{"compound": "ordered Cs0.5K0.5MgSb0.75As0.25", "space_group": "I4mm, tetragonal", "method": "PET-MAD-S 1.6 (machine-learned potential)", "K_0 [GPa]": 20}
{"compound": "In3Pd2Mg2(1 0 0) surface", "space_group": "C2/m, monoclinic", "system": "film 13.7 angstroms in thickness", "method": "optB88-vdW", "remark": "doubtful: it includes the strain energy of another functional's geometry", "surface energy γ [J/m^2]": 0.98}
{"compound": "W3Se3S2Te", "space_group": "Cm, monoclinic", "method": "r2SCAN+D3(BJ)", "directionally averaged hole effective mass (harmonic mean) [mₑ]": 0.802, "energy of mixing ΔE_mix (reference states: W3S5Te and W3Se5Te, both in space group Cm) [meV/atom]": 5.802}
{"compound": "AlIrSc2(1 1 0) surface", "space_group": "P4/mmm, tetragonal", "system": "film 7.0 angstroms in thickness", "method": "DFT (PBEsol)", "work function [eV]": 4.07}
{"compound": "MgCa2Se3(1 0 0) surface", "space_group": "Immm, orthorhombic", "system": "film 6.1 angstroms in thickness", "method": "PBEsol+D3(BJ)", "computed minimum vertical band gap [eV]": 0.410}
{"compound": "ordered Hf1.5Zr0.5BiAs(11-20) surface", "space_group": "P3m1, trigonal", "system": "film 3.9 angstroms in thickness", "method": "DFT (PBEsol)", "density of states N(E) averaged over approximately E_F ± 0.2 eV [states/eV per atom]": 0.639}
{"compound": "W2TaTi", "space_group": "F-43m, cubic", "method": "r2SCAN meta-GGA", "density of states N(E) averaged over approximately E_F ± 0.2 eV [states/eV per atom]": 1.086, "⟨v_F⟩ [10⁵ m/s]": 5.311}
{"compound": "Cu3TlSe2", "system": "(100)-cut slab, around 14 angstroms thick, outermost selenium swapped out for tellurium", "method": "DFT (PBEsol)", "work function [eV]": 3.86}
{"compound": "CaPd3Si2", "space_group": "Imm2", "system": "Ge substituting for Si (site 2 of 2), 1 in 12", "method": "DFT (PBEsol)", "length of lattice vector a [Å]": 7.148, "unit-cell parameter b [Å]": 9.828, "unit cell dimension c [Å]": 5.654, "average nearest-neighbor distance at the 7-coordinate dopant site [Å]": 2.602, "relative change in mean atomic volume [%]": 0.587}
{"compound": "Fe3LaGe2", "space_group": "P63/mmc, hexagonal", "system": "neutral O at an interstitial site (O_{i}), calculated in a cell of 36 atoms", "method": "r2SCAN+rVV10", "remark": "doubtful", "total spin magnetic moment of the cell [Bohr magnetons]": 42.44}
{"compound": "Sc5SiSe4", "system": "(100) film, about 9 Å thick ({310} on the underlying cubic axes), with Te for the outermost Se", "method": "HSE06 hybrid DFT", "remark": "doubtful", "work function [eV]": 3.31}
{"compound": "Ce2Fe12P7", "space_group": "P-6", "system": "As substituting for P (site 1 of 3), 1 in 14", "method": "DFT (PBEsol)", "length of lattice vector a [Å]": 8.932, "unit cell dimension c [Å]": 3.603, "average nearest-neighbor distance at the 3-coordinate dopant site [Å]": 2.184, "relative change in mean atomic volume [%]": 1.051}
{"compound": "NiPtO4", "space_group": "P2/m", "method": "BEEF-vdW", "energy of mixing ΔE_mix (reference states: NiO2 and PtO2, both in space group P-3m1) [meV/atom]": 16.20}
{"compound": "IrRhMnSi", "space_group": "F-43m, cubic", "method": "HSE06 hybrid DFT", "density of states N(E) averaged over approximately E_F ± 0.4 eV [states/eV per atom]": 0.176, "spin polarisation in the vicinity of the Fermi level [%]": 87.48, "largest local magnetic moment (spin contribution) [Bohr magnetons]": 4.087}
{"compound": "double perovskite WCoCa2O6", "system": "neutral O monovacancy (V_{O}) (site 1 of 3), calculated in a cell of 40 atoms", "method": "PBE0-1/3", "computed widest gap in the density of states around E_F [eV]": 1.694, "computed E_LUMO − E_HOMO [eV]": 1.521, "total spin magnetic moment of the cell [Bohr magnetons]": 10, "largest local magnetic moment (spin contribution) [Bohr magnetons]": 2.717}
{"compound": "Ni6Pd2N", "system": "(111)-cut slab, ca. 8 Å thick, in the ordered crystal's own setting, outermost Ni sites occupied by Co", "method": "HSE06 hybrid DFT", "total magnetic moment per atom [Bohr magnetons per atom]": 1.07}
{"compound": "Co3Ti2Y(1 1 0) surface", "space_group": "P4/mmm, tetragonal", "system": "film 8.4 angstroms in thickness", "method": "MACE-MPA-0 (machine-learned potential)", "surface energy γ [J/m^2]": 1.31}
{"compound": "ordered SnTe0.25S1.75", "space_group": "P3m1, trigonal", "system": "isolated sheet, 2-layer-thick film", "method": "HSE06+D3", "computed electronic band gap [eV]": 1.33}
{"compound": "BaH2TeO2F4(1 0 0) surface", "space_group": "Pmn21, orthorhombic", "system": "film 12.3 angstroms in thickness", "method": "HSE06 hybrid DFT", "height difference between the highest and lowest nuclei in the film [Å]": 11.96, "minimum interatomic distance [Å]": 0.961}
{"compound": "SnGe2ZnO4", "space_group": "Pm, monoclinic", "method": "rVV10", "mean atomic volume [A^3/atom]": 17.1}
{"compound": "ordered HgSe0.5Te0.5", "space_group": "P3m1, trigonal", "method": "r2SCAN meta-GGA", "length of lattice vector a [Å]": 4.516, "unit cell dimension c [Å]": 7.398, "mass per unit volume [g cm⁻³]": 7.724, "average nearest-neighbor distance [Å]": 2.726, "average bond length from Hg to its 4 closest atoms [Å]": 2.770}
{"compound": "LaSc2Ga2", "space_group": "I4/mmm", "system": "(100) surface, 4.4 Å film", "method": "DFT-LDA", "work function [eV]": 2.87}
{"compound": "In2Sr2O5", "space_group": "C2/m, monoclinic", "method": "r2SCAN meta-GGA", "ΔE_f [eV/atom]": -2.32}
{"compound": "wolframite WNiO4", "system": "Gd-on-W substitution (Gd_{W}), substituted fraction x = 1/4", "method": "TASK", "remark": "not the ground state", "largest local magnetic moment (spin contribution) [Bohr magnetons]": 6.715}
{"compound": "AuCaSb(10-10) surface", "space_group": "P63mc, hexagonal", "system": "film 8.1 angstroms in thickness", "method": "PET-OMAD-S (machine-learned potential)", "surface energy γ [J/m^2]": 0.93}
{"compound": "Cr2ScYO8(1 0 0) surface", "space_group": "I-4m2, tetragonal", "system": "film 3.5 angstroms in thickness", "method": "DFT (PBEsol)", "surface energy γ [J/m^2]": 0.61}
{"compound": "WTa5CN5", "space_group": "Pm, monoclinic", "system": "neutral N monovacancy (V_{N}) (site 1 of 5), 24-atom cell, μ_i = μ_i(pure element)", "method": "BEEF-vdW", "remark": "doubtful: it includes the strain energy of another functional's geometry", "E_form [eV]": 2.68}
{"compound": "SnHg2Rb2I4(1 0 1) surface", "space_group": "I4/mmm, tetragonal", "system": "film 6.3 angstroms in thickness", "method": "DFT (PBEsol)", "surface energy γ [J/m^2]": 0.11}
{"compound": "Rb2VAs2", "space_group": "Ibam", "system": "Ta substituting for V, 1 in 6", "method": "DFT (PBEsol)", "remark": "doubtful: it relaxed to a cell whose proportions differ from the given one's by over 8%", "substitutional energy [eV]": 0.15}
{"compound": "CuAuSrSi2", "space_group": "I-4m2, tetragonal", "method": "PET-OMAD-S (machine-learned potential)", "mean atomic volume [A^3/atom]": 18.1}
{"compound": "VHfS2Se2", "system": "isolated sheet", "method": "DFT (PBEsol)", "work function [eV]": 5.54}
{"compound": "delafossite GaAgO2", "space_group": "R-3m, rhombohedral", "method": "HSE06 hybrid DFT", "computed electronic band gap [eV]": 2.03, "experiment": "band gap 2.5 eV (3-layer polytype, powder, diffuse reflectance)"}